DFT results

PtSi3P4 (No. 121) / r2SCAN / formation energy: -0.3 eV per atom
MnP-type NiSi (Pnma) / PBEsol / formation energy: -0.6 eV per atom [experimental value: formation enthalpy -86.3 kJ/mol]
Ba3Nb4O12 (Im-3m) / r²SCAN+rVV10 / formation energy: -3.2 eV per atom
Hf2CdN (No. 194) / r2SCAN / formation energy: -1.0 eV per atom
SrSnN2 (No. 166) / r²SCAN+rVV10 / formation energy: -0.5 eV per atom
CsHfZr3As2Te4 (Pm) / r2SCAN / formation energy: -1.2 eV per atom
YTaRhIrSb2 (No. 24) / r2SCAN / formation energy: -0.9 eV per atom
NiAs-type IrSb / PBEsol / formation energy: -0.2 eV per atom
BaBS3 (No. 1) / r²SCAN+rVV10 / formation energy: -1.3 eV per atom
YCuGa6 (No. 123) / r2SCAN / formation energy: -0.3 eV per atom
IrP2 (No. 14) / r2SCAN / formation energy: -0.8 eV per atom
Cu2HgSiSe4 (No. 121) / r2SCAN / formation energy: -0.4 eV per atom
Bi2Ta8O7 (I4/mmm) / r2SCAN / formation energy: -1.7 eV per atom
Y2W3O12 (No. 14) / r2SCAN / formation energy: -2.9 eV per atom [experimental value: Y2W3O12 (Pbcn): formation enthalpy -4740 kJ/mol]
Cu2ZnIn2S5 (No. 8) / HSE06 / formation energy: -0.7 eV per atom
Na2AgPS4 (I-42m) / r2SCAN / formation energy: -0.8 eV per atom